Computed values

With r²SCAN, we obtain for Ag2In2Se3Te3Zn2 (P1) an average distance from Se to its 4 nearest neighbors of 2.613 Å.
Calculations on SeTeTi (P3m1) (at the lattice parameters of MnSeTe) with rVV10 yield a density of states N(E) averaged over approximately EF ± 0.2 eV of 0.482 states/eV per atom and a mean magnitude of the group velocity on the Fermi surface of 2.677 10⁵ m/s.
With OFR2, we obtain for scandium tantalate (I-4m2) (under uniaxial strain of -2.25% in the [001] direction, other dimensions fixed) a calculated bandgap energy of 2.71 eV.
With DD-r2SCANH, we obtain for MnGa2S4 (I-4) a calculated bandgap energy of 3.63 eV. In the lab, it shows a band gap of 3.75 eV (single crystal, along c, spectroscopic ellipsometry).
Calculations on Au2Ti (I4/mmm) with r2SCAN+rVV10 yield a cell volume per atom of 16.6 Å³ per atom. Experimentally, it has a volume of 16.74 Å³/atom (diffraction).
Calculations on AsRuV (F-43m) with GGA-PBEsol yield a ΔHf of -0.35 eV/atom.
Calculations on Pt2ScZn (I4/mmm) (under uniaxial strain of -2.25% in the [100] direction, other dimensions fixed) with HSE06 yield a lowest Γ-point phonon frequency excluding acoustic modes (imaginary reported as negative) of 106.8 1/cm.
Calculations on Fe4Si3Zr (P4/mmm) with r²SCAN yield a density of states N(E) averaged over approximately EF ± 0.2 eV of 0.291 states/eV per atom.
With HISS, we obtain for O7Si2SrTi (Cmcm) a cell volume per atom of 12.4 Å³ per atom.
Calculations on K2NbO6Ta (R3m) with PET-OMAD-S (machine-learned potential) yield a lowest Γ-point phonon frequency excluding acoustic modes (imaginary reported as negative) of 101.4 1/cm.
With r²SCAN, we obtain for PbReF6 (R-3) (remark: doubtful: it relaxed to a cell whose proportions differ from the given one's by over 8%) a direction-averaged hole mass mh (harmonic mean) of 2.626 mₑ and a largest on-site spin moment of 1.776 μ_B.
Calculations on Lu2Al2GaN5 (R-3m) (-3.6% uniaxial strain along [1-100], other dimensions held) with GGA-PBEsol (remark: without LO-TO splitting) yield a maximum zone-center phonon frequency (no LO-TO splitting) of 737 1/cm.
Calculations on CsI6K4Na (C2/m) with r²SCAN yield a ΔHf of -1.78 eV/atom.
With HSE03, we obtain for Au2NbV (P4/mmm) ((110) plane strained biaxially by +0.75%) (remark: without LO-TO splitting) a maximum zone-center phonon frequency (no LO-TO splitting) of 199 1/cm.
With GGA-PBEsol, we obtain for Br3CsIn (Imm2) ((001) plane strained biaxially by -3%) a calculated direct band gap of 2.566 eV.
Calculations on Ga2Na2STe3 (P3m1) with PET-OMAD-S (machine-learned potential) (remark: doubtful: it includes the strain energy of another functional's geometry) yield a ΔHf of -0.13 eV/atom.
Calculations on Bi2Ga2InP (I-4m2) with PET-OMat-S (machine-learned potential) yield a cell volume per atom of 30.9 Å³ per atom.
Calculations on In3AlP2As2 (P3m1) (-4.5% uniaxial strain along [1-100]) with RS-DDH+SOC yield a calculated bandgap energy of 0.78 eV.
With r²SCAN, we obtain for AgScYZn (P4mm) (remark: doubtful) a basal-plane ρe-ph at 300 K of 33.06 μΩ·cm, an e-ph coupling constant of 0.391 and an electron mean free path at 300 K of 3.992 nm.
With GGA-PBEsol, we obtain for In4RhCu (I422) a density of states N(E) averaged over approximately EF ± 0.2 eV of 0.414 states/eV per atom.
Calculations on Au4SnY (P6/mmm) with HSEsol yield a cell volume per atom of 20.0 Å³ per atom.
Calculations on CsCl-type LiPd (Pm-3m) ((111) plane strained biaxially by +2%) with LDA yield a cell volume per atom of 12.5 Å³ per atom. Experiment gives unstrained LiPd (Pm-3m) a volume of 13.31 Å³/atom (diffraction).
With HSE06, we obtain for indium (I4/mmm) (-1% uniaxial strain parallel to [001]) a calculated bandgap energy of 0.00 eV. When unstrained In (I4/mmm) is measured, the band gap is 0 eV (a metal, no gap).
Calculations on Ag2CaS3SeSi (P1) with HSE06 yield a cell volume per atom of 22.8 Å³ per atom.
With r²SCAN, we obtain for Al2NP (Pmc2_1) a ΔHf of -1.01 eV/atom.
With GGA-PBEsol, we obtain for CuRu (P4/nmm) a bulk resistivity × MFP, basal plane of 4.968 10⁻¹⁶ Ω m² and a c-axis resistivity scaling figure of merit (ρ0λ) of 10.81 10⁻¹⁶ Ω m².
With MS2, we obtain for TiSi2-type titanium digermanide a density of states N(E) averaged over approximately EF ± 0.2 eV of 0.350 states/eV per atom.
Calculations on Cd2HgMg2Te5 (Imm2) ((100) plane strained biaxially by -1.6%) with GGA-PBEsol (remark: without LO-TO splitting) yield a maximum zone-center phonon frequency (no LO-TO splitting) of 257 1/cm.
With LDA, we obtain for MgPb3Se2Te2 (R3m) (+2% biaxial strain in (10-10), no Poisson relaxation) a calculated bandgap energy of 0.32 eV.
With GGA-PBEsol, we obtain for C2Ge3Pb3 (Cm) a cell volume per atom of 20.9 Å³ per atom.
With GGA-PBEsol, we obtain for Zn3S2Se (P3m1) (+3% biaxial strain in the (0001) plane, other dimensions held) a mean NN distance of 2.372 Å, a shortest Se–neighbor distance in the first coordination shell of 2.450 Å and a longest center-to-vertex distance in the Se coordination polyhedron of 2.469 Å.
Calculations on Zr6Al2GaC3 (C2/m) with PET-OMAD-S (machine-learned potential) yield a cell volume per atom of 16.7 Å³ per atom.